LaZr₆Ni₇In₃Bi₄ (R3, No. 146) by DFT-r2SCAN → mean atomic volume 20 Å3/atom
molybdenum trioxide (C2/m, No. 12) by r2SCAN+rVV10 → mean atomic volume 13 Å3/atom [observed: MoO3 (Pnma): volume = 12.69 Å³/atom (diffraction)]
silicon phosphide (P6₃/mmc, No. 194) by HSE06+D3 → mean atomic volume 19 Å3/atom [observed: SiP (Cmc21): volume = 20.64 Å³/atom (293 K, diffraction)]
Sr₃AgHBrF₃ (Imm2, No. 44) by HSEsol → mean atomic volume 20 Å3/atom